Computed values

N12 gives Ag substituting for Mo (11-fold site) in MoAl4 (Cm) (1 in 6) a D(E) averaged from about 0.4 eV below to about 0.4 eV above EF of 0.259 states/eV per atom. HISS gives the copper metagermanate (010) surface (P2_1/c) (d_slab = 10.1 Å) an electron affinity of 4.59 eV. SCAN+rVV10 gives substitutional Sc on the Y site in Al3MnY3Si2 (P-62m) (substitution level 1/9) (remark: not the ground state) a D(E) averaged from about 0.4 eV below to about 0.4 eV above EF of 0.410 states/eV per atom, a spin polarization near the Fermi level of -17.53 %, a net spin magnetisation per cell of 7.232 μB and a maximum site-projected spin moment of 2.985 μB. r2SCAN+D3(BJ) predicts that the AlTa4Ge (100) surface (I422) (d_slab = 12.5 Å) has a γ_surf of 3.29 J m-2. r2SCAN+rVV10 predicts that HfZr2Rh2NiAl3 (Amm2) has an atomic volume of 16.5 A^3/atom. r2SCAN predicts that substitutional Ag on the Au site in InAuPtY (F-43m) (substitution level 1/8) has a substitution energy of 0.55 eV. GAM predicts that a neutral V-on-Mn antisite in a sheet of VMn3Te8 (36-atom cell) has a vacuum work function of 4.79 eV. optB88-vdW gives a neutral vacancy on the Ga sublattice (site 2 of 2) in AlGa4InSb6 (Cm) (supercell size: 36 atoms, reference: pure elements) (remark: doubtful: it includes the strain energy of another functional's geometry) a formation energy E_f of 1.24 eV. r2SCAN+SOC predicts that a neutral Si antisite on the Hf site in Ta2HfSi2 (P4/mbm) (supercell size: 40 atoms, reference: pure elements) has a formation energy E_f of 3.35 eV. BEEF-vdW gives CoNi3 (P6_3/mmc) a magnetic moment per atom of 0.92 μ_B/atom. When CoNi3 (alloy, Fm-3m) is measured, the saturation moment per atom is 0.9625 μB (magnetic induction). PET-MAD-S 1.6 (machine-learned potential) gives Li4AgCu (Amm2) a bulk modulus K of 33 GPa. LDA gives the (001) surface of V2MnPd8 (C2/m) (11.7 Å film) a magnetic moment per atom of 0.62 μ_B/atom. HSE06 predicts that a neutral As-on-P antisite in Hf4Sb2AsP (P-3m1) (32-atom cell) has a D(E) averaged from about 0.4 eV below to about 0.4 eV above EF of 0.201 states/eV per atom. OFR2 predicts that substitutional Mg on the Si site in A15 trichromium silicide (substitution level 1/8) has a D(E) averaged from about 0.4 eV below to about 0.4 eV above EF of 0.668 states/eV per atom. r2SCAN gives the Ir3Se2Te4 (110) surface (C2/m) (d_slab = 7.7 Å) a D(E) averaged from about 0.2 eV below to about 0.2 eV above EF of 0.499 states/eV per atom. r2SCAN predicts that substitutional Au on the In site in TiAl3-type InPd3 (I4/mmm) (substitution level 1/8) (remark: doubtful) has a substitution energy of 1.69 eV. r2SCAN predicts that the Pd2B (010) surface (Pnnm) (d_slab = 5.1 Å) has a vacuum work function of 4.67 eV. PET-OMat-S (machine-learned potential) gives substitutional Co in alpha-elemental tin (substitution level 1/32) a substitution energy of 1.67 eV. PBEsol gives Fr3Cu3Sb2 (R-3m) a formation energy of -0.11 eV per atom. SOGGA predicts that Zn2Ir3 (R-3m) has a D(E) averaged from about 0.2 eV below to about 0.2 eV above EF of 0.634 states/eV per atom. r2SCAN gives the Co3RhMn4 (100) surface (I4/mmm) (d_slab = 8.1 Å) a theoretical band gap of 0.00 eV. PET-OMat-S (machine-learned potential) gives a neutral vacancy on the Pd sublattice in Pd2Sr3As3 (P2_1/m) (supercell size: 32 atoms, reference: pure elements) a formation energy E_f of 0.92 eV. HSE06 gives the Pt2HfMgSr (100) surface (I-4m2) (d_slab = 6.5 Å) (remark: doubtful: it includes the strain energy of another functional's geometry) a γ_surf of 1.14 J m-2. MACE-MPA-0 (machine-learned potential) gives Ga2Pt4Sr (P4_2/mnm) a Hill-averaged shear modulus GH of 44.28 GPa, a polycrystalline Young's modulus (Hill) of 119.3 GPa, an elastic stiffness coefficient c11 of 160.8 GPa, an elastic stiffness coefficient c12 of 111.5 GPa, an elastic stiffness coefficient c13 of 106.4 GPa and an elastic stiffness coefficient c33 of 201.8 GPa.